Simulation summary

WAlSe4 (C2/m); GAM; cell volume per atom 23.5 Å^3/atom
Lu4SnC2Sb (No. 187); BEEF-vdW; cell volume per atom 20.8 Å^3/atom
Au4Ag2ZnCd (I4/mmm); HSE03; cell volume per atom 17.6 Å^3/atom
CdZn3SeTe3 (No. 38); PET-MAD-S 1.6 (machine-learned potential); cell volume per atom 28.6 Å^3/atom
rock-salt TiN, biaxially strained by +2.4% in the (111) plane; GFN1-xTB (tight binding); cell volume per atom 9.4 Å^3/atom; vs experimental value: unstrained TiN (Fm-3m): volume 9.49 Å³/atom (diffraction)
PtBiTe (No. 31), uniaxial strain ∥ [001]: +1.6%; PET-OMAD-S (machine-learned potential); cell volume per atom 26.0 Å^3/atom
D022 VNi3, biaxially strained by -1.5% in the (001) plane; r2SCAN; cell volume per atom 10.7 Å^3/atom; vs experimental value: unstrained VNi3 (I4/mmm): volume 11.31 Å³/atom (diffraction)
Mg3ZnSi2O8 (No. 8), uniaxial strain ∥ [001]: +2%; PBEsol; cell volume per atom 8.9 Å^3/atom
laitakarite (Bi4Se3), uniaxial strain ∥ [1-100]: -3%; rVV10; cell volume per atom 31.7 Å^3/atom; vs experimental value: unstrained Bi4Se3 (R-3m): volume 30.08 Å³/atom (diffraction)
RbScTe2 (P63/mmc), +1.6% biaxial strain in the (0001) plane; PET-OMAD-S (machine-learned potential); cell volume per atom 33.4 Å^3/atom
VAu5 (No. 10); r2SCAN; cell volume per atom 17.2 Å^3/atom
In2Al2As3Sb (No. 8); PBEsol; cell volume per atom 26.8 Å^3/atom
NaAgGa2S2Te2 (No. 5); r²SCAN+D3(BJ)-ATM; cell volume per atom 25.8 Å^3/atom
LaCuAl2Ga (No. 107), biaxially strained by +3% in the (001) plane; LDA; cell volume per atom 19.0 Å^3/atom
CdInSbS (No. 160); r2SCAN; cell volume per atom 30.5 Å^3/atom
Ga2AlP2As (No. 119), biaxially strained by -0.75% in the (001) plane; r²SCAN-L; cell volume per atom 21.0 Å^3/atom
Ga2NAs (No. 115); CAM-B3LYP+SOC; cell volume per atom 16.3 Å^3/atom
COS (No. 160), P = 1.5 GPa; r²SCAN+rVV10; cell volume per atom 17.6 Å^3/atom
Mg2WRh3 (P4/mmm); r²SCAN+D3(BJ); cell volume per atom 14.4 Å^3/atom
Ti2MoNi (No. 65); PBEsol (remark: doubtful: it relaxed to a cell whose proportions differ from the given one's by over 8%); cell volume per atom 14.3 Å^3/atom
Cs2Rb2NaLi3S4 (No. 42); PBEsol; cell volume per atom 25.2 Å^3/atom
TiIrCo2 (P4/mmm); PBEsol; cell volume per atom 12.1 Å^3/atom
CdMg3Se4 (No. 25); PBEsol; cell volume per atom 26.6 Å^3/atom
CaPd2AsP3 (No. 44); PET-OMat-S (machine-learned potential); cell volume per atom 20.3 Å^3/atom
CoSn2 (No. 225), biaxially strained by +1% in the (001) plane; r2SCAN; cell volume per atom 19.5 Å^3/atom; vs experimental value: unstrained CoSn2 (I4/mcm): volume 18.42 Å³/atom (diffraction)
PdAu2In (No. 225); PET-OMAD-S (machine-learned potential); cell volume per atom 17.1 Å^3/atom
Fe2IrAu (C2/m); PET-OMat-S (machine-learned potential); cell volume per atom 14.2 Å^3/atom
Hf2Mo (No. 123); SCAN; cell volume per atom 19.0 Å^3/atom
CaO2 (No. 63), biaxially strained by -1.5% in the (001) plane; r2SCAN; cell volume per atom 13.7 Å^3/atom
CuAgB2S4 (No. 82); r²SCAN+D4; cell volume per atom 15.0 Å^3/atom
GaAlInBP4 (Pm); PBEsol; cell volume per atom 19.0 Å^3/atom
ScAlN2 (No. 129); MACE-MPA-0+D3(BJ) (machine-learned potential); cell volume per atom 10.0 Å^3/atom